Simulation summary

Within SevenNet-0 (machine-learned potential), VWIr2 [Cmmm] (remark: without LO-TO splitting) is found to have a highest-frequency Γ mode without LO–TO splitting of 184 cm^-1. Within r2SCAN, zinc aluminate spinel [Fd-3m] (-2.25% strain along the [110] axis, no transverse cell relaxation) (remark: without LO-TO splitting) is found to have a highest-frequency Γ mode without LO–TO splitting of 803 cm^-1. In experiments on unstrained ZnAl2O4 (Fd-3m), the highest zone-centre phonon is 758 cm⁻¹ (single crystal, Raman). Within r2SCAN, Ga6N5As [P31m] (remark: without LO-TO splitting) is found to have a highest-frequency Γ mode without LO–TO splitting of 656 cm^-1. ordered Rb3Au2Br0.5Cl0.5 [I4/mmm] (cell parameters taken from Cs6Au4BrCl) was studied in r2SCAN (remark: without LO-TO splitting), where its highest-frequency Γ mode without LO–TO splitting equals 94 cm^-1. Within PBEsol, HfGa5 [Cmmm] (remark: without LO-TO splitting) is found to have a highest-frequency Γ mode without LO–TO splitting of 212 cm^-1. Within SevenNet-0 (machine-learned potential), VNbMoP3 [R3] (remark: without LO-TO splitting) is found to have a highest-frequency Γ mode without LO–TO splitting of 328 cm^-1. Within PBEsol, Li6NI3 [P-3m1] (remark: without LO-TO splitting) is found to have a highest-frequency Γ mode without LO–TO splitting of 696 cm^-1. InBSb2 [C222] was studied in PBEsol (remark: without LO-TO splitting), where its highest-frequency Γ mode without LO–TO splitting equals 462 cm^-1. Within PBEsol, ordered In0.625Ga0.375P [R3m] (remark: without LO-TO splitting) is found to have a highest-frequency Γ mode without LO–TO splitting of 369 cm^-1. Within HSE06, Ti3Se [Cmcm] (remark: without LO-TO splitting) is found to have a highest-frequency Γ mode without LO–TO splitting of 320 cm^-1. Within r2SCAN, CaLa2Se4 [Fd-3m] (remark: without LO-TO splitting) is found to have a highest-frequency Γ mode without LO–TO splitting of 194 cm^-1. Zr6PtIn [Pm-3] was studied in PET-MAD-S 1.6 (machine-learned potential) (remark: without LO-TO splitting), where its highest-frequency Γ mode without LO–TO splitting equals 206 cm^-1.